First-principles data

According to BLYP, LaScF6 in Fm-3m, no. 225 has a volume of 21.5 Å^3/atom.
At the r2SCAN+D4 level, CaF2 in Pnnm shows a volume of 15.7 Å^3/atom. As measured, CaF2 (Fm-3m) has a volume of 13.59 Å³/atom (diffraction).
At the PBEsol level, TaCu2 in P6_3/mmc, no. 194 shows a volume of 13.6 Å^3/atom.
At the SevenNet-l3i5 (machine-learned potential) level, TaNbCo3Ag in R3m, no. 160 shows a lowest q = 0 optical phonon frequency ν_opt (minus sign if imaginary) of 65.01 cm^-1.
According to HSE06, Co2Si in Fm-3m, no. 225 ((001) plane strained biaxially by +2%, remaining dimensions unchanged) has a computed E_g of 0.00 eV. Experimentally, unstrained Co2Si (Pnma) has a band gap of 0 eV (metallic, no gap).
According to DD-r2SCANH, ScPbO2Cl in I4mm has a computed E_g of 5.04 eV.
According to v2-sregTM, Co4HfNbSi4 in Cmmm, no. 65 (uniaxially strained by +1.6% along [100]) has a mean density of states in a window of roughly ±0.2 eV centred on E_F of 0.468 states/eV per atom.
According to r²SCAN, HgAlTeI in P3m1, no. 156 has a lowest q = 0 optical phonon frequency ν_opt (minus sign if imaginary) of 18.25 cm^-1.
According to LDA, antifluorite Mg2Si (pressure: 6 GPa) has a volume of 18.7 Å^3/atom. As measured, Mg2Si (Fm-3m) at ambient pressure has a volume of 21.22 Å³/atom (diffraction).
According to r²SCAN, ordered SnS0.2Se0.8 in I4/mmm, no. 139 has a volume of 26.7 Å^3/atom.
According to evGW@r2SCAN, thortveitite-type Co2P2O7 has a computed E_g of 6.38 eV.
According to PBEsol, Lu3GaC in Pm-3m, no. 221 has a volume of 20.1 Å^3/atom.
According to B3LYP, NaAgZnSnS4 in I-4, no. 82 has a G_VRH of 16.84 GPa, a VRH Young's modulus of 44.73 GPa, a largest normal-mode wavenumber at the simulation cell's Brillouin-zone center of 328.5 cm^-1, a mixing energy relative to Ag2ZnSnS4 and Na2ZnSnS4 in the I-42m structure of -3.854 meV/atom and a polycrystalline Poisson's ratio ν (Hill average) of 0.328.
At the r²SCAN level, Ce2AuZnSi2 in P-6m2, no. 187 (remark: doubtful: the cell isn't fully relaxed) shows a volume of 21.9 Å^3/atom.
According to PBEsol, KFeO3 in R3, no. 146 has a net magnetization of 0.00 μB/atom.
At the MS-PBEl level, CuGaSe2 in P3m1, no. 156 shows a volume of 22.5 Å^3/atom. Measurements on CuGaSe2 (I-42d) find a volume of 21.76 Å³/atom (293 K, diffraction).
According to Tersoff (force field), GeSi7 in Cm (-1.6% biaxial strain in the (001) plane) (remark: without LO-TO splitting) has a highest Γ-point phonon frequency of 546 cm^-1.
According to AK13, RbK2TlCl4 in P2/m, no. 10 (remark: doubtful) has a m_e* of 3.50 m_e.
According to PBEsol, half-Heusler LiZnN has a bulk modulus of 128 GPa.
According to r²SCAN, PbBi2SnO6 in R3, no. 146 has a crystallographic density D_x of 8.868 g/cm3, a mean nearest-neighbour distance of 2.172 angstrom, a lattice parameter along the a axis of 6.036 angstrom, a unit-cell parameter c of 14.95 angstrom and an average nearest-neighbor distance at the 3-coordinate Sn site of 2.064 angstrom.
According to r²SCAN, La3AlO in Pm-3m, no. 221 has a formation energy of -1.49 eV atom⁻¹.
According to RPA@r2SCAN, MgSnN2 in I4_1/amd, no. 141 has a formation energy of -0.42 eV atom⁻¹.
At the HSE06 level, SrAuP in P-6m2, no. 187 shows a mean density of states in a window of roughly ±0.2 eV centred on E_F of 0.150 states/eV per atom.
According to HSE06, PtAu2 in C2/m, no. 12 (remark: without LO-TO splitting) has a highest Γ-point phonon frequency of 160 cm^-1.